WNiSi (Amm2), at 12 GPa / GGA-PBE / D(E) averaged from about 0.4 eV below to about 0.4 eV above E$_F$: 0.567 states/eV per atom
HfTiO$_4$ (hafnium titanate) (P$\bar{4}$2$_1$m), -1% uniaxial strain along [100] / GGA-PBE (remark: doubtful) / effective mass of electrons: 3.59 m₀
BaGeZr2O6 (Pmm2) / AM05 / V/N: 14.4 A^3/atom
HfSSe (P3m1), P3m1 order with 50% unlike pairs / r²SCAN (remark: doubtful: it includes the strain energy of another functional's geometry) / ΔE relative to the P3m1 ordered structure (25% unlike pairs): -2.416 meV/atom
Zn$_2$GaSc$_3$O$_8$ (R$\bar{3}$m) / MACE-MPA-0 (machine-learned potential) / V/N: 11.9 A^3/atom
face-centered cubic copper / LDA / D(E) averaged from about 0.2 eV below to about 0.2 eV above E$_F$: 0.286 states/eV per atom / avg. Fermi velocity v$_F$: 11.20 10⁵ m/s / Hill-averaged shear modulus G$_H$: 64.07 GPa / Young's modulus E in the Hill approximation: 172.9 GPa / C$_{11}$: 234.3 GPa / C$_{12}$: 168.9 GPa [observed: shear modulus = 44 GPa (fcc), Young's modulus = 130 GPa (soft), C11 = 176 GPa (single crystal, 0 K), C12 = 121.6 GPa (fcc, 300 K, resonant ultrasound spectroscopy)]
SiO$_2$ (silicon(IV) oxide) (Pccn), -0.8% biaxial strain in the (100) plane / GGA-PBEsol / unit-cell parameter a: 4.766 Å / b: 8.028 Å / c lattice constant: 8.568 Å / density ρ: 2.435 g/cm³ / average distance from each atom to its closest neighbor: 1.612 Å / shortest bond length from Si to its first coordination sphere: 1.606 Å [observed: unstrained SiO2 (phase not stated): density = 2.6 g/cm³ (not fused silica)]
Co$_8$Si$_3$Ge (Pm), spins ferromagnetic / GGA-PBEsol / unit-cell parameter a: 4.845 Å / b: 3.692 Å / c lattice constant: 7.017 Å / density ρ: 8.314 g/cm³ / average distance from each atom to its closest neighbor: 2.294 Å / ∠(a, c) of the conventional cell: 90.13 °